Calculated properties

When Nb5Ge3 (space group I4/mcm) (at 5 GPa) is calculated with r2SCAN, the mean density of states in a window of roughly ±0.4 eV centred on E_F is 0.404 states/eV per atom.
We ran r2SCAN+SOC on monoclinic Al5Ni3Pt2 (space group C2/m) (+3% biaxial strain in the (001) plane, other dimensions held) and found that its mean density of states in a window of roughly ±0.2 eV centred on E_F is 0.396 states/eV per atom.
We ran HSE06 on trigonal Au2CdLaZn2 (space group P-3m1) (+2.25% uniaxial strain along [11-20]) and found that its theoretical energy band gap is 0.00 eV.
When cubic InRhRuTi (space group F-43m) is calculated with HSE06, the atomic volume is 15.2 Å³/atom.
When tetragonal AgCu2Ga (space group P4/mmm) is calculated with r2SCAN, the formation energy per atom is 0.01 eV per atom.
We ran PBEsol on monoclinic AgCNS (space group C2/c) (-0.5% biaxial strain in the (100) plane) and found that its harmonic average of the effective mass of holes over crystal directions is 1.063 m_e, its strain energy E_s is -0.006 meV per atom and its average in-plane stress (σ_xx + σ_yy)/2 (tensile > 0) is -0.009 GPa.
We ran r2SCAN on orthorhombic Al8AsN2P4Sb (space group Fmm2) (+1.5% uniaxial strain along [001]) and found that its unit-cell edge length a is 7.496 Å, its lattice constant b is 7.522 Å, its c lattice constant is 21.07 Å, its D_calc is 3.155 g/cm³, its mean nearest-neighbor separation is 2.251 Å and its shortest As–X distance (X in the first shell) is 2.409 Å.
We ran r2SCAN on rhombohedral Cl6MgSn (space group R-3) (remark: doubtful: two programs disagree under PBEsol) and found that its Poisson's ratio (Hill) is 0.213.
We ran evGW0@r2SCAN on PbGe3Te4 (space group Pm) (remark: doubtful: the cells may differ in a second way, such as a distortion that only some of them made, so their differences needn't come from the stated change) and found that its onset of the high-absorption region (α ≥ 10/μm) is 1.168 eV, its optical reflectance for 589 nm light is 55.67 %, its real part of the complex refractive index at 589 nm is 5.191, its absorption index k at 589 nm is 2.918, its real part of the complex refractive index at 193 nm is 0.822 and its absorption index k at 193 nm is 1.955.
When cubic BaCrF6 (space group Fm-3m) (spins parallel) is calculated with PBEsol, the atomic volume is 21.0 Å³/atom. When BaCrF6 (R-3m) is measured, the volume is 13.83 Å³/atom (diffraction).
When orthorhombic AlGaSb2 (space group Pmm2) is calculated with HSE06, the theoretical energy band gap is 1.27 eV.
We ran r2SCAN on Mg3Al2O6 (space group R3m) and found that its stiffness matrix element C33 is 296.6 GPa, its stiffness matrix element C44 is 57.78 GPa, its Poisson's ratio (Hill) is 0.341, its isotropic aggregate V_P is 8.762 km s⁻¹, its shear sound speed (polycrystalline) is 4.305 km s⁻¹ and its θ_D^el is 658.8 K.
We ran r2SCAN on monoclinic Cu2O3S (space group P2_1/c) and found that its median optical transition energy E_med is 6.263 eV.
We ran r2SCAN on orthorhombic CoRh (space group Pnma) and found that its formation energy per atom is 0.00 eV per atom.
When tetragonal Ca2GeSiSr2 (space group P-4m2) is calculated with vdW-DF-C09 (remark: doubtful), the electron effective mass is 0.78 m_e.
We ran HSE06 on tetragonal BaSr5 (space group P4/mmm) (on the lattice of Sr5Ca) and found that its mean density of states in a window of roughly ±0.2 eV centred on E_F is 0.879 states/eV per atom.
We ran WC on rhombohedral CsF6Pt (space group R-3m) (-3% uniaxial strain along [1-100], other dimensions held) (remark: doubtful: a control may not isolate what it is meant to, or may not be quite as described) and found that its mean density of states in a window of roughly ±0.2 eV centred on E_F is 1.520 states/eV per atom.
When PdAuIn2 (space group P-3m1) is calculated with PBEsol, the bulk modulus is 99 GPa.
When Ti4C2PSe (space group P-6m2) is calculated with PBEsol, the formation energy per atom is -1.15 eV per atom.
When orthorhombic CdHgSe2 (space group Imma) is calculated with r2SCAN, the mean density of states in a window of roughly ±0.4 eV centred on E_F is 0.206 states/eV per atom and the configurational energy (P4/mmm ordering taken as zero) is -3.585 meV per atom.
When Ge2TeSe (space group P4/mmm) (+1% uniaxial strain along [110]) is calculated with LDA, the strain energy E_s is 1.234 meV per atom and the σ_uniaxial (tensile > 0) is 1.839 GPa.
When rhombohedral Cd3Hg2Te5 (space group R3m) (+1% biaxial strain in the (11-20) plane) is calculated with Stillinger-Weber (force field), the strain energy E_s is 1.513 meV per atom and the average in-plane stress (σ_xx + σ_yy)/2 (tensile > 0) is 0.710 GPa.
We ran GAM on rhombohedral F6SiSr (space group R-3) and found that its atomic volume is 15.4 Å³/atom.
We ran GW (G₀W₀@r2SCAN) on Y3TaO7 (space group Cmcm) (+4.5% shear strain between [001] and [100]) and found that its theoretical energy band gap is 5.43 eV.